According to DFT (r2SCAN), Cl₂I₄Rb₂Sn (C2/m) has a mean Sn-site bond distance (CN = 2) of 2.485 Å.
At the hybrid DFT (HSE06) level, GaHf₂Zn₃ (Pmm2) (remark: doubtful: it includes the strain energy of another functional's geometry) shows a ΔHf of -0.33 eV per atom.
According to evGW@r2SCAN, B₄NP₃ (Imm2) (biaxially strained by +1% in the (010) plane) has a computed band gap of 1.14 eV.
According to DFT-PBEsol, GeSe2O6 (P21/c) has a computed direct band gap of 4.082 eV. Measurements on it find a band gap of 5.27 eV (powder, optical diffuse reflectance).
At the hybrid DFT (HSE06) level, BiOSbSr₄ (I4mm) shows a computed direct band gap of 1.705 eV.
According to DFT-PBEsol, PtRuW₂ (Cmmm) has an average volume per atom of 14.8 Å³ per atom.
At the DFT (r2SCAN) level, SrBe2PAs (I4mm) shows a ΔHf of -0.78 eV per atom.
According to MS1, AsB₆P₂Sb₃ (P3m1) has a reciprocal of the direction-averaged inverse hole effective mass of 0.315 m0.
According to r2SCAN+SOC, C₃NNb₆ (R3) has a density of states N(E) averaged over approximately EF ± 0.2 eV of 0.507 states/eV per atom.
At the DFT (LDA) level, Ag₂CaTe₂ (P-3m1) (remark: doubtful: it includes the strain energy of another functional's geometry) shows a ΔHf of -0.63 eV per atom.
According to hybrid DFT (HSE06), BaSrSi (Pnma) has a computed band gap of 0.38 eV.
According to DFT-PBEsol, InCu2Sb (R-3m) has a ΔHf of 0.19 eV per atom.